Calculated properties

cubic SrCa₃Ag in Pm-3m by PET-OMAD-S (machine-learned potential) => lowest optical phonon frequency at Γ (imaginary shown as negative) -32.96 cm-1
tetragonal AuLiCuPSe₄ in I-4, +1% uniaxial strain along [001] by HSE06 hybrid DFT => calculated minimum direct energy gap 1.497 eV, elastic strain energy 0.217 meV/atom, axial stress under uniaxial loading (tensile positive) 0.316 GPa
tetragonal ordered ZnS₀.₂Se₀.₈ in I-4 by PET-OMat-S (machine-learned potential) => lowest optical phonon frequency at Γ (imaginary shown as negative) 75.42 cm-1, lattice thermal conductivity at 300 K, averaged over x, y and z 12.57 W m-1 K-1, κ_L perpendicular to c at 300 K 12.74 W m-1 K-1, phonon thermal conductivity along the c-axis at 300 K 12.22 W m-1 K-1, mean κ_lat of the monoisotopic crystal at T = 300 K 13.01 W m-1 K-1
orthorhombic HgV₂O₆ in Amm2 by r2SCAN meta-GGA => effective mass of electrons 1.13 m_e
SrCO3 in R3m, -1.5% uniaxial strain along [0001] by r2SCAN meta-GGA => cell volume per atom 12.7 Å³ per atom [observed: unstrained SrCO3 (Pnma): volume = 12.76 Å³/atom (diffraction)]
alpha-PbO in P4/nmm, +3% biaxial strain in the (110) plane, other dimensions held by rVV10 => elastic strain energy 9.812 meV/atom, mean in-plane stress σ_∥ (positive = tensile) 2.340 GPa
hexagonal Kr in P6₃/mmc, at 3 GPa by r2SCAN+D3(BJ) => lowest optical phonon frequency at Γ (imaginary shown as negative) 46.86 cm-1
tetragonal Ni₂AuGa in P4/mmm, +2.4% biaxial strain in the (001) plane, other dimensions held by PET-OMat-S (machine-learned potential) => elastic strain energy 15.32 meV/atom, mean in-plane stress σ_∥ (positive = tensile) 7.268 GPa
orthorhombic YHfNO₂ in I2₁2₁2₁ by mBEEF => cell volume per atom 12.9 Å³ per atom
Pb6S3SeTe2 in C2/m by DFT (PBEsol) => lowest optical phonon frequency at Γ (imaginary shown as negative) 26.91 cm-1
orthorhombic ordered PbGe₀.₂₅Sn₀.₇₅ in Cmm2 by r2SCAN meta-GGA => ΔH_f 0.14 eV/atom
orthorhombic Ba₆SrCa₂Zn₃ in Cmm2 by DFT (PBEsol) => lowest optical phonon frequency at Γ (imaginary shown as negative) 34.63 cm-1
tetragonal Zr₈Co₂NiPd in P422 by PET-OMat-S (machine-learned potential) => lowest optical phonon frequency at Γ (imaginary shown as negative) 79.50 cm-1
monoclinic FePO in P2₁/c by r2SCAN meta-GGA => ⟨d_NN⟩ (O site, 4-fold coordination) 2.003 Å
Cs2MgCdAsP in I212121 by HSE06 hybrid DFT => ΔH_f -0.59 eV/atom
double perovskite Ba2YSbO6 in Fm-3m by evGW@r2SCAN => calculated minimum direct energy gap 6.791 eV